When TlPmMgBr6 (P-31c) is calculated with HSE06 (remark: 4f levels left out), the calculated E_g is 4.29 eV. When Rb4ZnBi2 (R-3m) is calculated with HSE06, the calculated E_g is 0.96 eV. We ran HSE06 on Ce3WO6Cl3 (P6_3/m) and found that its calculated E_g is 2.90 eV. We ran HSE06 on Ca2PuO5 (C2/c) and found that its calculated E_g is 2.97 eV. When Au2PdSn (I-4m2) is calculated with HSE06, the calculated E_g is 0.00 eV. When TlBa2F8 (Imm2) is calculated with r2SCAN, the calculated E_g is 0.00 eV. We ran HSE06 on CrTiVSe4 (Cm) and found that its calculated E_g is 1.18 eV. Experiment gives WSb2O6 (P-1) a band gap of 2.38 eV (nanostructure, UV-vis absorption edge of a suspension). We ran HSE06 on WSb2O6 (Aea2) and found that its calculated E_g is 2.68 eV. We ran HSE06 on TlCrOsO6 (P312) and found that its calculated E_g is 0.00 eV. We ran r2SCAN on CaAgAu (Pnma) and found that its calculated E_g is 0.00 eV. When Cs2TlNiOF5 (I4mm) is calculated with r²SCAN+U, the calculated E_g is 1.79 eV. When LiAcOTe (P4/nmm) is calculated with HSE06, the calculated E_g is 3.11 eV. We ran r²SCAN+rVV10 on PoCl3F (C2/m) and found that its calculated E_g is 3.17 eV. We ran HSE06 on La3Y2TaN6 (C2/m) and found that its calculated E_g is 0.00 eV. We ran r²SCAN+rVV10 on Ca3AuSn3Bi2 (P-62m) and found that its calculated E_g is 0.00 eV. We ran r2SCAN on In3O4 (Fd-3m) and found that its calculated E_g is 0.00 eV. When BeGeCl4 (Cmcm) is calculated with HSE06, the calculated E_g is 4.91 eV. When K2UZr2S6 (C2/m) is calculated with HSE06, the calculated E_g is 0.00 eV. When CsK4CuAs2 (P6_3/mmc) is calculated with HSE06, the calculated E_g is 1.10 eV. We ran HSE06 on ordered Cs0.5K1.5CuAs (Pm) and found that its calculated E_g is 1.57 eV. When Mg2Ir3Ge2 (R-3m) is calculated with r2SCAN, the calculated E_g is 0.00 eV. When Tl3CeAc2Se6 (C2/m) is calculated with r²SCAN+rVV10, the calculated E_g is 1.04 eV. We ran r²SCAN+rVV10 on C3HO6Tb (Pnma) (remark: 4f levels left out) and found that its calculated E_g is 3.67 eV. We ran HSE06 on MgGaSn4 (P21/c) and found that its calculated E_g is 0.00 eV.